With BLYP, we obtain for β-FeB (Pnma) an elastic constant C33 of 432 GPa, an elastic constant C44 of 178 GPa and an elastic constant C66 of 145 GPa.
With HSE06+D3, we obtain for tetragonal WPbO₄ (remark: D3 may have made this false) an elastic constant C33 of 96.8 GPa, an elastic constant C44 of 26.9 GPa and an elastic constant C66 of 43.3 GPa.
Calculations on cubic BAs (F-43m) with HSE06+D3 yield an elastic constant C33 of 308 GPa, an elastic constant C44 of 170 GPa and an elastic constant C66 of 170 GPa. In the lab, it shows a C44 of 149 GPa (zinc blende, single crystal, 300 K, picosecond ultrasonics with literature bulk modulus).
With revTPSS, we obtain for 2H-MoSe₂ (P6₃/mmc, #194) an elastic constant C33 of 15.7 GPa, an elastic constant C44 of 11.2 GPa and an elastic constant C66 of 70.9 GPa. In the lab, it shows a C33 of 54.9 GPa (femtosecond pump-probe), a C44 of 18.8 GPa (single crystal, micro-Brillouin light scattering) and a C66 of 71 GPa (single crystal, micro-Brillouin light scattering).
With r2SCANh, we obtain for zircon-type ZrSiO₄ an elastic constant C33 of 493 GPa, an elastic constant C44 of 113 GPa and an elastic constant C66 of 49.9 GPa. When it is measured, the C33 is 490 GPa (zircon), the C44 is 113.6 GPa (zircon, single crystal, set iii of three) and the C66 is 48.5 GPa (ultrasonic pulse superposition and phase comparison).
With rVV10, we obtain for ScF₃ (Pm3̄m, #221) an elastic constant C33 of 242 GPa, an elastic constant C44 of 18.1 GPa and an elastic constant C66 of 18.1 GPa.
With optB86b-vdW, we obtain for rhombohedral Bi2Se3 (R-3m) an elastic constant C33 of 37.8 GPa, an elastic constant C44 of 23.0 GPa and an elastic constant C66 of 29.5 GPa.
With RPBE, we obtain for Bi₂Ge₃O₉ (P6₃/m, #176) an elastic constant C33 of 41.1 GPa, an elastic constant C44 of 15.5 GPa and an elastic constant C66 of 31.7 GPa.